Simulation summary

Compound  Symmetry  Case  Method  Remark  Result  lab value
beta-Mg2Si  -  under uniaxial strain of -1.5% in the [001] direction  PBEsol  -  D_calc 2.037 g/cm^3; average nearest-neighbor distance 2.728 Å; minimum first-shell coordination distance d_min of Mg 2.728 Å; maximum first-shell bond length around magnesium 2.728 Å; mean lateral strain ε_lat 0.277 %  unstrained Mg2Si (antifluorite, Fm-3m): density = 1.99 g/cm³
cubic BAs  F-43m  -  PET-OMAD-S (machine-learned potential)  -  GH 107.7 GPa; Hill Young's modulus EH 254.7 GPa; elastic tensor component C11 243.3 GPa; elastic tensor component C12 78.91 GPa; elastic tensor component C44 129.1 GPa; maximum phonon frequency at Γ (simulation cell) 727.5 cm-1  shear modulus = 128 GPa (zincblende, single crystal, averaged), Young's modulus = 388 GPa (cubic, single crystal), C11 = 285 GPa (cubic, single crystal, 298 K), C12 = 79.5 GPa (cubic, single crystal, 298 K), C44 = 149 GPa (zinc blende, single crystal, 300 K, picosecond ultrasonics with literature bulk modulus)
B2AsSb  R3m  under uniaxial strain of +1.5% in the [0001] direction  PBEsol  -  hole conductivity effective mass (directional harmonic mean) 0.226 m0; GH 99.79 GPa; Hill Young's modulus EH 231.2 GPa; elastic tensor component C11 258.5 GPa; elastic tensor component C12 48.33 GPa  -
HfMoC2  P-4m2  -  vdW-DF-cx  -  E_f 0.03 eV atom⁻¹  -
B19 WIr  -  (001) plane strained biaxially by +0.75%  PBEsol  -  mean density of states in a window of roughly ±0.2 eV centred on EF 0.604 states/eV per atom; average band velocity magnitude at EF 5.891 10⁵ m/s; Drude ħω_p (rms average over x, y and z) 6.626 eV; direction-averaged ρλ 7.449 10⁻¹⁶ Ω m²; strain energy Es 3.845 meV atom⁻¹; mean biaxial stress (tension positive) 5.557 GPa  -
α-Li2O  -  -  PBE+D3  -  volume 7.8 Å3/atom  volume = 8.23 Å³/atom (diffraction)
Ta3MoC2  P3m1  -  PBEsol  -  elastic tensor component C33 511.8 GPa; elastic tensor component C44 128.6 GPa; Drude ħω_p (rms average over x, y and z) 4.179 eV; unscreened plasma energy in the basal plane 4.032 eV; free-carrier plasma energy in the c direction 4.460 eV; direction-averaged ρλ 16.91 10⁻¹⁶ Ω m²  -
MAX-phase Ti2CGe  -  -  r2SCAN  -  room-temperature resistivity 18.7 μΩ-cm  resistivity = 30 μΩ cm (211 MAX phase, 300 K)
LiPd  P-6m2  -  PBE  -  mean density of states in a window of roughly ±0.2 eV centred on EF 0.300 states/eV per atom; average band velocity magnitude at EF 7.648 10⁵ m/s; Drude ħω_p (rms average over x, y and z) 6.029 eV; unscreened plasma energy in the basal plane 6.964 eV; free-carrier plasma energy in the c direction 3.470 eV; direction-averaged ρλ 12.48 10⁻¹⁶ Ω m²  -
GeIn  Pm-3m  -  PET-OMAD-S (machine-learned potential)  -  volume 21.8 Å3/atom  -
SiSe2  I-42d  -  PET-OMAD-S (machine-learned potential)  -  lattice thermal conductivity at 300 K, averaged over x, y and z 3.270 W m⁻¹ K⁻¹; κL perpendicular to c at 300 K 2.957 W m⁻¹ K⁻¹; phonon thermal conductivity along the c-axis at 300 K 3.896 W m⁻¹ K⁻¹; orientation-averaged phonon thermal conductivity at 300 K for isotopically pure material 3.378 W m⁻¹ K⁻¹  -
stishovite (SiO2)  P42/mnm  +1% uniaxial strain along [110]  BKS (force field)  -  strain energy Es 1.447 meV atom⁻¹; tension-positive uniaxial stress 6.005 GPa  -
ordered Zn0.25Hg0.75Se  P-43m  -  revPBE+D3  -  excess enthalpy over a mechanical mixture of F-43m ZnSe and F-43m HgSe 3.543 meV atom⁻¹  -
Nb2AlC MAX phase  P63/mmc  at 6 GPa  r2SCAN  -  mean density of states in a window of roughly ±0.2 eV centred on EF 0.347 states/eV per atom  -
L12 Ni3Ge  Pm-3m  at 4 gigapascals  SevenNet-0 (machine-learned potential)  without LO-TO splitting  maximum zone-center phonon frequency (no LO-TO splitting) 242 cm-1  -
CsAu  Pm-3m  (110) plane strained biaxially by +2.4%  PBE  -  theoretical electronic band gap 0.89 eV  unstrained CsAu (Pm-3m): optical gap = 2.5 eV (strong excitonic absorption threshold, weaker absorption at lower energies, optical absorption)
GaAl2P3  P3m1  -  PET-MAD-S 1.6+D3(BJ) (machine-learned potential)  -  lattice thermal conductivity at 300 K, averaged over x, y and z 53.37 W m⁻¹ K⁻¹; κL perpendicular to c at 300 K 60.47 W m⁻¹ K⁻¹; phonon thermal conductivity along the c-axis at 300 K 39.17 W m⁻¹ K⁻¹; orientation-averaged phonon thermal conductivity at 300 K for isotopically pure material 54.71 W m⁻¹ K⁻¹  -
BaMg2Sb2  P-3m1  -  PET-OMAD-S+D3(BJ) (machine-learned potential)  -  volume 30.1 Å3/atom  volume = 31.92 Å³/atom (diffraction)
GaB2N2P  P3m1  -  r2SCAN  -  volume 9.8 Å3/atom  -
rock-salt ZnO  Fm-3m  -  PBE  without LO-TO splitting  maximum zone-center phonon frequency (no LO-TO splitting) 211 cm-1  ZnO (P63mc): highest zone-centre phonon = 551.7 cm⁻¹ (single crystal, 10 K, inelastic neutron scattering)
zinc-blende InP  F-43m  -  PBE  -  hole conductivity effective mass (directional harmonic mean) 0.127 m0  hole mass = 0.4 m_e (averaged)
YPd2Si2  I4/mmm  -  PET-OMAD-S (machine-learned potential)  without LO-TO splitting  maximum zone-center phonon frequency (no LO-TO splitting) 442 cm-1  -
K4Li4TeS3  I4mm  -  PET-OMAD-S (machine-learned potential)  -  K0 25 GPa  -
In2AsN  P-4m2  -  PBEsol  -  K0 83 GPa  -